Task: estimate the r²SCAN+rVV10 result for CdI2-type Br2Co.
Answer: max. atomic spin moment m_s 2.586 μB
When it is measured, the ordered moment is 2.86 μB (for Co, 4.2 K).

Q: What does LDA give for a sheet of VS2?
A: The max. atomic spin moment m_s is 0.000 μB.

Q: What does PBE+U give for Mn7Na5O16 [P2/m]?
A: The max. atomic spin moment m_s is 4.000 μB.

Task: estimate the PBEsol result for a sheet of Br4CoNi.
Answer: max. atomic spin moment m_s 2.427 μB

Task: estimate the PBEsol result for CoNiTi2O6 [R3] (+1.5% uniaxial strain along [0001], other dimensions held).
Answer: max. atomic spin moment m_s 2.508 μB, strain energy 1.494 meV atom⁻¹, uniaxial normal stress (compression negative) 3.939 GPa, DOS within ~0.2 eV of E_F 0.701 states/eV per atom and spin polarisation near the Fermi level -100 %

Q: What does PBEsol+U give for CrO4V [P-42_1m] (+2.4% biaxial strain parallel to (100), zero out-of-plane strain)?
A: The max. atomic spin moment m_s is 2.840 μB.
Experiment gives unstrained CrO4V (Cmcm) an ordered moment of 2.1 μB (for Cr, 4.2 K).

Task: estimate the r2SCAN result for calcite-type BFeO3 (remark: not the ground state).
Answer: max. atomic spin moment m_s 4.212 μB
In the lab, it shows an ordered moment of 4.7 μB (for Fe, 77 K).

Q: What does vdW-DF-cx give for CrCuO2 [R-3m] (at 10 GPa)?
A: The max. atomic spin moment m_s is 2.821 μB.
As measured, CrCuO2 (R-3m) at ambient pressure has an ordered moment of 2.8 μB (single crystal, for Cr, 5 K, neutron diffraction).

Task: estimate the r2SCAN result for V3NO7 [R3m].
Answer: max. atomic spin moment m_s 1.880 μB

Q: What does HSE03 give for HfO4V [P2_1]?
A: The max. atomic spin moment m_s is 1.007 μB.

Task: estimate the PBE+U result for HgMn2O4 [Fddd].
Answer: max. atomic spin moment m_s 3.880 μB

Q: What does LDA give for paraelectric hexagonal MnO3Y?
A: The max. atomic spin moment m_s is 3.926 μB.
In the lab, MnO3Y (hexagonal MnO3Y type, P63cm) shows an ordered moment of 3.5 μB (for Mn, neutron diffraction).

Q: What does PBEsol give for Fe3NiO4 [Pmmm] (biaxially strained by +1% in the (001) plane)?
A: The max. atomic spin moment m_s is 3.662 μB and the average of the two in-plane principal stresses (tension taken as positive) is 1.780 GPa.

Task: estimate the PBE+U result for Ag2Ge2NiO6 [Fdd2].
Answer: max. atomic spin moment m_s 1.780 μB

Q: What does r²SCAN+rVV10 give for Cl2Co [C2/m]?
A: The max. atomic spin moment m_s is 2.596 μB.
Experimentally, Cl2Co (rhombohedral, R-3m) has an ordered moment of 3.1 μB (for Co, neutron diffraction).

Q: What does SCAN give for Li8VO6 [R-3]?
A: The max. atomic spin moment m_s is 1.019 μB.